Calculated properties

## Pd4Au3Ag2Sn3 (P-3m1)
GGA-PBEsol results
atomic volume: 17 A^3/atom

## ordered Hf0.75Ti0.25O2 (I-42m), under uniaxial strain of -2.4% in the [110] direction
r²SCAN results
harmonic average of the effective mass of holes over crystal directions: 1.714 mₑ
energy relative to the unstrained structure: -0.404 meV per atom
uniaxial tensile stress (negative in compression): -0.392 GPa

## Na3LiZn2S4 (Imm2)
GGA-PBEsol results
calculated VBM–CBM gap: 1.5 eV

## HfC (Fm-3m), on the lattice of TiC
GGA-PBE results
bulk modulus K: 516 GPa
measured: unstrained HfC (B1 NaCl, Fm-3m): bulk modulus 242 GPa (298 K)

## RuIr (P-6m2), (0001) biaxial strain, ε = -1.2%
GGA-PBE results
lattice parameter along the a axis: 2.703 Å
unit-cell edge length c: 4.398 Å
mass density: 17.50 g/cm3
mean nearest-neighbour (NN) spacing: 2.696 Å
distance from ruthenium to the closest atom in its first coordination shell: 2.696 Å
longest Ru bond length in the first coordination shell: 2.703 Å

## Ag (Im-3m)
GGA-PBE results
density of states N(E) averaged over approximately EF ± 0.2 eV: 0.289 states/eV per atom
⟨vF⟩: 13.64 10⁵ m/s
E − E_fcc: 24.68 meV per atom

## MgCd3Zn3Se7 (R3m), (0001) biaxial strain, ε = +1.5%
GGA-PBEsol results
calculated minimum direct energy gap: 0.776 eV

## Pd6Li6Zn2SnGe (Fmm2)
PET-OMat-S (machine-learned potential) results
remark: without LO-TO splitting
maximum zone-center phonon frequency (no LO-TO splitting): 429 cm⁻¹

## chalcopyrite CuGaSe2 (I-42d)
GGA-PBE results
atomic volume: 23 A^3/atom
measured: volume 21.76 Å³/atom (293 K, diffraction)

## ordered SnS1.5Se0.5, 2D form, uniaxially strained by +3% along a shortest lattice vector
r²SCAN results
valence band maximum below the vacuum level: 6.8 eV

## Cs2FeGaS4 (C2), (001) biaxial strain, ε = +1.5%
LDA results
largest local spin magnetic moment μ_spin: 3.307 Bohr magnetons
energy relative to the unstrained structure: 1.237 meV per atom
average in-plane stress (tensile positive): 0.555 GPa

## Ga3PBiSb (P3m1)
r²SCAN results
density of states N(E) averaged over approximately EF ± 0.2 eV: 0.078 states/eV per atom